First-principles data

compound	symmetry	system	theory	remark	result	measured
As1 In4 P2 Sb1	#121	-	GFN1-xTB (tight binding)	-	Γ-point frequency of the computational cell's topmost phonon branch 335.1 cm^-1; energy relative to the ordered Pmm2 structure -3.776 meV/atom	-
Al1 B1 Ga2 N4	#160	-	LDA	-	volume 9.6 Å^3/atom	-
ordered Ga0.25Al0.75As	#6	shear strain of +2.25% between the [001] and [100] directions	GGA-PBE	-	mean nearest-neighbor separation 2.477 Å; minimum first-shell coordination distance d_min of As 2.473 Å; maximum first-shell bond length around arsenic 2.498 Å	-
Ge2 Sc2 Te5	#164	(11-20) in-plane biaxial strain of -1%	rev-vdW-DF2	-	theoretical VBM–CBM gap 0.56 eV	-
Ga2AlAs3	Imm2	-	PBE+D3(BJ)	without LO-TO splitting	top zone-centre optical mode 363 cm^-1	-
Nb2 O5 Rb1	#65	(001) in-plane biaxial strain of -1.5%	r²SCAN	-	density of states within about 0.2 eV of the Fermi energy 0.196 states/eV per atom; strain energy 8.742 meV/atom; mean biaxial stress (tension positive) -7.297 GPa	-
Co1 W5	#65	under 2.5 GPa pressure	r2SCAN+rVV10	-	magnetic moment 0.38 μ_B/atom	-
Fe3RhN	Pm-3m	-	GGA-PBEsol	-	spin polarisation in the vicinity of the Fermi level -15.49 %; G_Hill 100.6 GPa; VRH-averaged elastic modulus E 258.8 GPa; C44 87.68 GPa; maximum spin magnetic moment on a single atom 2.373 μ_B; polycrystalline transverse sound velocity 3.385 km s⁻¹	-
BeSO4	I-4	at 6 GPa	GGA-PBE	-	cell length a 4.276 Å; lattice constant c 6.945 Å; ρ 2.748 g/cm3; mean nearest-neighbor separation 1.501 Å; minimum first-shell coordination distance d_min of S 1.479 Å; maximum first-shell bond length around sulfur 1.479 Å	BeSO4 (I-4) at ambient pressure: a = 4.49, c = 6.9 Å (diffraction); BeSO4 (tetragonal, I-4) at ambient pressure: density 2.5 g/cm³ (298 K)
SnSi3O8	Pmm2	-	r²SCAN	-	reciprocal of the direction-averaged inverse hole effective mass 1.380 mₑ; energy relative to the ordered Immm structure 20.08 meV/atom	-
F2 Na5 P1	#123	under 6 GPa pressure	PBE+D4	doubtful	density of states within about 0.2 eV of the Fermi energy 0.091 states/eV per atom	-
Mg1 Sb2 Si1	#160	-	GGA-PBEsol	-	density of states within about 0.2 eV of the Fermi energy 0.357 states/eV per atom; ⟨v_F⟩ 3.669 10⁵ m/s	-
ordered ZnS0.75Se0.25	#156	under 3 GPa pressure	CHGNet 0.3.0 (machine-learned potential)	-	wavenumber of the lowest-lying optical phonon at the Brillouin zone centre (negative if imaginary) 43.60 cm^-1	-
ordered Sn0.5Ge0.5	#194	-	GGA-PBE	doubtful	density of states within about 0.2 eV of the Fermi energy 0.494 states/eV per atom	-
Hf3Nb2C5	R-3m	at 10 GPa	r²SCAN	-	density of states within about 0.2 eV of the Fermi energy 0.269 states/eV per atom	-
Ag5 V4	#139	in the unit cell of V4Zn5	GGA-PBEsol	-	mean nearest-neighbor separation 2.501 Å; mean first-shell distance at the Ag site 2.765 Å	-
AuNiSn2	R3	-	PET-OMat-S (machine-learned potential)	-	E_f -0.19 eV atom⁻¹	-
L12 Fe3Pt	Pm-3m	at 9 GPa	GGA-PBE	-	density of states within about 0.2 eV of the Fermi energy 1.087 states/eV per atom; spin polarisation in the vicinity of the Fermi level -47.17 %; maximum spin magnetic moment on a single atom 2.632 μ_B	Fe3Pt (Pm-3m) at ambient pressure: ordered moment 2.7 μB (for Fe)
Hf1 Mo1 N1	#156	-	GGA-PBEsol	-	E_f -0.94 eV atom⁻¹	-
As1 Bi1 Se2 Te1	-	isolated sheet	GGA-PBE	-	mean nearest-neighbor separation 2.770 Å; separation of the outermost nuclei along the surface normal 7.109 Å; cell length a 4.090 Å; b-axis lattice constant 7.156 Å; average nearest-neighbor distance at the 6-coordinate As site 2.875 Å	-
Bi1 Ga1 O3	#140	-	LDA	doubtful: it includes the strain energy of another functional's geometry	E_f -1.74 eV atom⁻¹	-
O6 Si2 Ti1	#5	(001) in-plane biaxial strain of -3%	GGA-PBE	-	volume 14.4 Å^3/atom	-
Bi1 Cs2 O4 Sb1	#5	-	GGA-PBEsol	-	m_e* 0.83 mₑ	-
Co1 Ru1 Sb2 Si2	#160	(0001) in-plane biaxial strain of +0.5%	GGA-PBEsol	-	density of states within about 0.2 eV of the Fermi energy 0.317 states/eV per atom; strain energy 0.274 meV/atom; mean biaxial stress (tension positive) 0.464 GPa	-